GGA-PBEsol run on KTO [R-3, rhombohedral] finished: mean electronic relative permittivity = 3.586, long-wavelength refractive index (mean over directions) = 1.894, birefringence (extraordinary less ordinary index) = -0.275 [experiment: KTaO3 (Pm-3m): electronic permittivity = 4.592, refractive index = 2.2256 (single crystal, at 633 nm, refractive index at 1539 nm)]
r²SCAN run on AuFrS [Cmcm, orthorhombic] finished: mean electronic relative permittivity = 4.136, long-wavelength refractive index (mean over directions) = 2.034